With LDA, we obtain for MnBi2Te4 (R-3m, no. 166) (+1.5% biaxial strain in the (0001) plane) a calculated band gap of 0.32 eV. Measurements on unstrained MnBi2Te4 (R-3m) find a band gap of 0.17 eV (single crystal, 30 K, infrared interband onset).